[optB88-vdW] half-Heusler TiPtGe [F-43m], (110) surface, 10.5 Å film: valence band maximum below the vacuum level = 4.53 eV
[SevenNet-0 (machine-learned potential)] TiSiC2 [No. 186], (11-20) surface plane, 4.8 Å thick film: surface energy per unit area = 2.39 J m⁻²
[DFT (LDA)] SnSb2Se2Te2 [No. 160] (remark: doubtful: the gap is so narrow that the bands may be crossed or inverted): calculated VBM–CBM gap = 0.08 eV
[DFT-PBEsol] In6AlGaP8 [No. 6]: formation energy per atom = -0.25 eV/atom
[rev-vdW-DF2] ordered MoSe0.5S1.5 [No. 8]: calculated VBM–CBM gap = 0.73 eV [measured: MoSe0.5S1.5 (alloy, P63/mmc): optical gap 1.79 eV (1 layer, photoluminescence)]
[DFT (LDA)] alpha-GeSe, ultrathin sheet, layer count 2: EA = 3.83 eV [measured: GeSe (Pnma): electron affinity 4.27 eV (ionisation energy less the band gap)]
[DFT-PBEsol] Te [Pm-3m], (111) surface, 10.9 Å film (remark: doubtful): density of states N(E) averaged over approximately EF ± 0.2 eV = 0.161 states/eV per atom
[DFT (LDA)] Ta2VCN2 [Amm2], (010) surface, 4.5 Å film: work function = 4.39 eV
[MACE-MPA-0 (machine-learned potential)] Ta4Nb2O15 [No. 8]: speed of sound (shear waves, polycrystal) = 2.600 km s⁻¹, θD^el = 365.1 K
[rev-vdW-DF2] Ge2BiSbTe5 [No. 160]: formation energy per atom = -0.12 eV/atom
[WC] MgGeFe4O8 [No. 216], Vac_Fe^0 defect, 28-atom cell, μi = μi(pure element) (remark: doubtful: it includes the strain energy of another functional's geometry): E_f = 2.03 eV
[DFT-PBE] SnBi [No. 64], (0 0 1) surface plane, 13.0 Å thick film: work function = 3.89 eV
[MACE-MPA-0 (machine-learned potential)] Cs2AgCuO2 [No. 12], (0 1 0) surface plane, 5.9 Å thick film: surface energy per unit area = 0.14 J m⁻²
[DFT (LDA)] WVS2Te2 [No. 187]: density of states N(E) averaged over approximately EF ± 0.4 eV = 0.502 states/eV per atom, spin polarisation in the vicinity of the Fermi level = -10.52 %, highest spin magnetic moment among all atomic sites = 0.421 μ_B
[PET-OMat-S (machine-learned potential)] In3Al5GaN9 [No. 143], long dopant–dopant distance: E(pair) − E(isolated defects) = 0.011 eV
[DFT-PBE] NbMo2 [No. 164], (10-10) surface plane, 5.3 Å thick film (remark: doubtful: it includes the strain energy of another functional's geometry): surface energy per unit area = 2.52 J m⁻²
[DFT-PBEsol] tetragonal Pt2Si, Vac_Si^0 defect, Pt-rich case, periodic cell with 24 atoms: E_f = 0.62 eV
[DFT-PBE] A-type Y2O3 [P-3m1], (0001) surface, 17.7 Å film: calculated Eg^dir = 4.162 eV [measured: bulk Y2O3 (Ia-3): band gap 5.6 eV (approximate value)]
[WC] Ti, film with its surfaces parallel to the (10-10) planes, t ≈ 13 Å, outermost Ti atoms replaced with Al: work function = 4.42 eV
[DFT-PBE] Sr2HfRuO6 [I4/m], (100) surface, 5.7 Å film: ⟨dNN⟩ = 2.042 Å, film thickness (nucleus to nucleus) = 5.164 Å, shortest interatomic distance = 1.816 Å
[SevenNet-l3i5 (machine-learned potential)] Pb8SnSiGe2 [No. 139]: highest phonon frequency at q = 0 for the cell used in the calculation = 170.0 cm^-1, mixing energy relative to Pb4SiGe and Pb4SnGe in the P4/mmm structure = -5.747 meV per atom
[DFT-PBE] TaNbO5 [P21/m], (010) surface, 5.8 Å film: ⟨dNN⟩ = 1.869 Å, film thickness (nucleus to nucleus) = 5.145 Å, shortest interatomic distance = 1.799 Å
[DFT (r2SCAN)] Ga2AlP2As [No. 156], Te_P defect (next to 1 Al and 3 Ga), site fraction 1/8: calculated maximum bandgap in the neighbourhood of the Fermi energy = 1.408 eV, calculated ε(lowest unoccupied) − ε(highest occupied) = 0.000 eV
[AM05] orthorhombic PtSi [No. 62], (0 1 0) surface plane, 3.6 Å thick film: density of states N(E) averaged over approximately EF ± 0.2 eV = 0.584 states/eV per atom